First-principles data

crystal  symmetry  theory  volume [Å³ per atom]  measured
Fe(OH)<sub>2</sub>F  Cc, #9  DFT-r2SCAN  8.9  -
Mn2VS3  P63/mcm  r²SCAN+rVV10  16.5  -
calcium hydrogen difluoride  Fddd, #70  DFT-PBE  11.1  -
Lu4N2S3  Pnnm  DFT-r2SCAN  19.0  -
SrCd2Ge2  I4/mmm  DFT-PBE  24.7  volume = 24.18 Å³/atom (diffraction)
Na<sub>2</sub>Ag(CN)<sub>3</sub>  Cm, #8  DFT-r2SCAN  16.9  -
iron dioxide  P-31m, #162  r²SCAN+U  11.4  FeO2 (P1): volume = 14.21 Å³/atom (diffraction)
Cs3IO4  I-43m  DFT-r2SCAN  26.5  -